S2Sb2Se [R-3m, rhombohedral] was studied in rVV10, where its elastic constant C33 equals 44.12 GPa, its elastic constant C44 equals 23.10 GPa and its Poisson's ratio (Hill average) equals 0.255.
Within r²SCAN, BiO2 (dibismuth tetroxide) [C2/c, monoclinic] (uniaxial strain ε = +1% along [001]) is found to have a static permittivity of 26.0.
Al4Co3Pt [R3, rhombohedral] was studied in PBEsol, where its density of states within about 0.4 eV of the Fermi level equals 0.782 states/eV per atom, its spin polarisation near the Fermi level equals -8.81 %, its shear modulus (Hill average) equals 79.69 GPa, its Young's modulus (Hill average) equals 207.7 GPa, its highest zone-centre vibration of the computed cell equals 405.1 cm⁻¹ and its largest spin moment on one atom equals 0.256 μB.
Within HISS, ZnGePAs [R3m] (at 2 GPa) (remark: doubtful) is found to have a calculated smallest direct gap of 0.240 eV.
Au2N2C2SO [Pm] was studied in LDA (remark: doubtful: it relaxed to a cell whose proportions differ from the given one's by over 8%), where its calculated smallest direct gap equals 1.703 eV.
Within LDA, Al7Ir [Cmmm, orthorhombic] is found to have a volume of 14.7 Å³/atom.
Within r²SCAN, Al3N6Sc2Y [P-3m1, trigonal] is found to have an energy of formation of -1.60 eV/atom.
Within r²SCAN, O6SSb2 [C2/c, monoclinic] is found to have a static permittivity of 11.6.
akimotoite (magnesium metasilicate) (uniaxial strain ε = +1.5% along [1-100]) was studied in r²SCAN, where its lowest optical phonon at the zone centre (negative if imaginary) equals 286.1 cm⁻¹, its mean electronic relative permittivity equals 3.006 and its long-wavelength refractive index (mean over directions) equals 1.734. Measurements on unstrained MgSiO3 (Pbca) find an electronic permittivity of 2.66 (along c, 60 K, polarised infrared reflectance). Measurements on unstrained MgSiO3 (enstatite (orthorhombic)) find a refractive index of 1.65 (at 589 nm, single value).
AlAsGaIn2P3 [Cm, monoclinic] was studied in PBEsol, where its energy of formation equals -0.31 eV/atom.
Bi3SbNb4O16 [P1] was studied in r²SCAN, where its mean electron mass equals 1.40 m_e.
Within LDA, Hf4N4OS [Cmmm, orthorhombic] is found to have a volume of 17.9 Å³/atom.
AgF6K [R-3m, rhombohedral] (at 3 GPa) was studied in DD-RSH-CAM, where its calculated smallest direct gap equals 6.042 eV.
Within PET-OMat-S (machine-learned potential), Ga2Al3N5 [Imm2] (at 10 GPa) is found to have a mean lattice thermal conductivity at 300 K of 114.7 W/(m K) and a mean lattice thermal conductivity at 300 K with a single isotope of each element of 122.2 W/(m K).
Within r²SCAN, ScFeO3 [Amm2] (remark: not the ground state) is found to have a largest spin moment on one atom of 3.892 μB. Experimentally, ScFeO3 (R3c) has an ordered moment of 3.71 μB (for Fe, roughly, at 5 K).
BiK2Mg2Sb [P4mm, tetragonal] was studied in PBEsol, where its elastic constant C33 equals 34.69 GPa, its elastic constant C44 equals 10.57 GPa, its Poisson's ratio (Hill average) equals 0.242, its longitudinal speed of sound in a polycrystal equals 3.263 km/s, its transverse speed of sound in a polycrystal equals 1.903 km/s and its elastic Debye temperature equals 197.7 K.
Within PET-OMat-S (machine-learned potential), Al5As2BiP2 [R3m, rhombohedral] is found to have an energy of formation of -0.36 eV/atom.
AgGaO2 (silver gallate) [I-42d, tetragonal] (uniaxial strain ε = -2.4% along [110]) was studied in PBEsol, where its volume equals 13.4 Å³/atom. As measured, unstrained AgGaO2 (Pna21) has a volume of 13.59 Å³/atom (293 K, diffraction).
Ag2SnTe4Zn [I-4, tetragonal] ((001)-plane biaxial strain: +0.75%) was studied in SOGGA, where its lowest optical phonon at the zone centre (negative if imaginary) equals 27.91 cm⁻¹.
Within PBEsol, Cd3MgS2Te2 [Cm, monoclinic] (remark: doubtful) is found to have a hole mass (harmonic mean over directions) of 0.245 m_e.
Within HSE06, Bi2O8SrZr [C2/m, monoclinic] is found to have a volume of 14.3 Å³/atom.
Ta2VW [P4/mmm, tetragonal] was studied in PET-OMAD-S (machine-learned potential), where its volume equals 16.0 Å³/atom.
MgZnIn [P-62m] was studied in LDA, where its volume equals 18.9 Å³/atom.
Within r²SCAN, Fe7Pd [R-3m, rhombohedral] is found to have a lowest optical phonon at the zone centre (negative if imaginary) of 133.3 cm⁻¹.
CaGa2NiPt [I-4m2, tetragonal] was studied in PBEsol+DMFT, where its largest lasting moment of a d shell in the paramagnet equals 0.099 μB, its largest instantaneous moment of a d shell equals 0.996 μB and its mass enhancement of the quasiparticles equals 1.172.
Within r2SCAN+D3(BJ), As8GeSe8Sn7 [P2, monoclinic] is found to have a volume of 28.9 Å³/atom.
S2Te2TiW [P-6m2, hexagonal] (uniaxial strain ε = -1% along [11-20]) was studied in HSEsol (remark: doubtful: the cells may be in different spin or electronic states, so their differences needn't come from the stated change), where its net moment equals 0.02 μB/atom.
Al3Ga2As5 [Imm2] was studied in HSE06, where its calculated band gap equals 2.08 eV.
As4GeMg2Si [I-4, tetragonal] (with the lattice vectors of Mg2SnSiAs4) was studied in r²SCAN (remark: without LO-TO splitting), where its top optical phonon equals 355 cm-1.
BeZn3Se4 [Pm] (+1.6% biaxial strain in the (010) plane) was studied in r²SCAN, where its energy relative to the unstrained cell equals 4.504 meV/atom and its mean in-plane stress, positive in tension equals 2.095 GPa.
Within HISS+SOC, AlCuPdZn [P4mm, tetragonal] is found to have a calculated band gap of 0.00 eV.
Within SCAN, AgInNi2 [P4/mmm, tetragonal] is found to have an energy of formation of 0.05 eV/atom.